First-principles data

Q: What does GGA-PBEsol give for ordered Ge₂Sn₀.₅Si₀.₅N₄ (Pm)?
A: The computed band gap E_g is 1.86 eV.

Task: estimate the HSE06@PBE result for a sheet of BiSbI6 (R3) (1 layer).
Answer: computed band gap E_g 2.93 eV

Q: What does GGA-PBE give for a (001)-oriented RuNiGeSi surface (P2₁) (thickness t = 9.4 Å)?
A: The computed band gap E_g is 0.00 eV.

Q: What does TPSS give for a (11-20)-oriented Al₂NP surface (R3m) (thickness t = 6.9 Å)?
A: The computed band gap E_g is 1.55 eV.

Task: estimate the GGA-PBEsol result for the (111) surface plane of iron (Fe) (Fm-3m) (thickness t = 11.8 Å) (remark: doubtful).
Answer: computed band gap E_g 0.00 eV
Experimentally, bulk Fe (phase not stated) has a band gap of 0 eV (a metal, no gap).

Q: What does GGA-PBEsol give for the (010) surface of WMo2Si6 (Immm) (7.8 Å film)?
A: The computed band gap E_g is 0.00 eV.

Q: What does PBE+D3(BJ) give for a (11-20)-oriented CdZn₂Se₃ surface (P3m1) (thickness t = 8.3 Å)?
A: The computed band gap E_g is 1.63 eV.

Q: What does HSE06@PBE give for anatase-type zirconium dioxide (I4₁/amd)?
A: The computed band gap E_g is 5.99 eV.
Experiment gives ZrO2 (phase not stated) a band gap of 5.8 eV (indirect).

Q: What does LDA give for a sheet of WMoO6 (Pmc21) (2 layers)?
A: The computed band gap E_g is 0.60 eV.

Task: estimate the GGA-PBE result for a (100)-oriented titania-II surface (thickness t = 4.5 Å).
Answer: computed band gap E_g 3.07 eV
Experiment gives TiO2 (Pbcn) a band gap of 3.18 eV (powder, nanostructure, valence-loss EELS and UV-VIS diffuse reflectance).

Task: estimate the optB88-vdW result for a slab model of the (001) surface of potassium iodide (KI) (thickness ~11 Å, Na replacing the outermost K atoms).
Answer: computed band gap E_g 3.46 eV

Q: What does GW (G0W0 from LDA) give for rhombohedral cesium germanium trichloride?
A: The computed band gap E_g is 3.54 eV.

Q: What does GGA-PBEsol give for Pb₂MgMoO₆ (I4/m)?
A: The computed band gap E_g is 1.41 eV.

Q: What does r²SCAN give for bismuth indate (BiInO₃) (R32)?
A: The computed band gap E_g is 2.09 eV.

Task: estimate the GGA-PBEsol result for the (001) surface of Pt2NiTe3 (C2/m) (7.6 Å film).
Answer: computed band gap E_g 0.00 eV

Q: What does RPBE give for the (11-20) surface plane of molybdenum phosphide (MoP) (P-6m2) (thickness t = 8.0 Å)?
A: The computed band gap E_g is 0.00 eV.
Experiment gives bulk MoP (P-6m2) a band gap of 0 eV (a metal, no gap).

Task: estimate the PBE+D3(BJ) result for a (10-10)-oriented Cu₂Al₃ surface (P-3m1) (thickness t = 14.4 Å).
Answer: computed band gap E_g 0.00 eV

Task: estimate the GGA-PBE result for a slab model of the (010) surface of InGaAlAs₃ (~10 Å thick ({100} of the parent tetragonal lattice)).
Answer: computed band gap E_g 0.81 eV

Q: What does r²SCAN give for the (010) surface of BaSe2 (C2/c) (4.8 Å film)?
A: The computed band gap E_g is 1.65 eV.

Task: estimate the HSE06@PBE result for an ultrathin sheet of ordered W₀.₅Mo₀.₅STe (Cm) (layer count 2).
Answer: computed band gap E_g 1.61 eV

Q: What does RPBE give for ordered Zr₀.₂₅Ti₀.₇₅N (C2/m)?
A: The computed band gap E_g is 0.00 eV.

Task: estimate the r²SCAN result for a (010)-oriented MgSnO₂ surface (P2₁/m) (thickness t = 5.3 Å).
Answer: computed band gap E_g 1.72 eV

Task: estimate the HSE result for an ultrathin sheet of ordered Sn₀.₅Ge₀.₅S₀.₅Se₀.₅ (Pm) (layer count 4).
Answer: computed band gap E_g 1.21 eV

Q: What does GGA-PBEsol give for a (110) film of PtAgCuZn (about 9 Å thick (on the ordered crystal's own axes))?
A: The computed band gap E_g is 0.00 eV.

Q: What does LDA give for a (11-20)-oriented 2H-copper indium oxide surface (thickness t = 8.2 Å)?
A: The computed band gap E_g is 0.33 eV.

Task: estimate the HSE06@PBE result for ordered In₀.₅Ga₀.₅Se₀.₅Te₀.₅ (R3m) (remark: doubtful: the step to a band edge, which was taken from another method's bands, may not hold here).
Answer: computed band gap E_g 0.27 eV

Task: estimate the LDA result for a (100)-oriented PdNi₄ surface (C2/m) (thickness t = 10.8 Å).
Answer: computed band gap E_g 0.00 eV

Task: estimate the GGA-PBE result for a (010)-oriented ordered NiSi₀.₅Ge₀.₅ surface (Pmc2₁) (thickness t = 17.2 Å).
Answer: computed band gap E_g 0.00 eV

Task: estimate the PBE0@PBE result for ordered Na₀.₅Li₀.₅NbO₃ (R3).
Answer: computed band gap E_g 5.77 eV

Task: estimate the HSE06@PBE result for an ultrathin sheet of 3R-molybdenum ditelluride (layer count 2).
Answer: computed band gap E_g 1.47 eV
Measurements on MoTe2 (P63/mmc) find an optical gap of 1.19 eV (film, 1 layer, 2 K, photoluminescence).

Q: What does HSE06@PBE give for an ultrathin sheet of lead monoxide (PbO) (P4/nmm) (layer count 2)?
A: The computed band gap E_g is 2.93 eV.
In the lab, bulk PbO (tetragonal, P4/nmm) shows a band gap of 1.9 eV (indirect).

Task: estimate the HSE result for a (11-20)-oriented PbCdSeTe surface (R3m) (thickness t = 8.7 Å).
Answer: computed band gap E_g 2.34 eV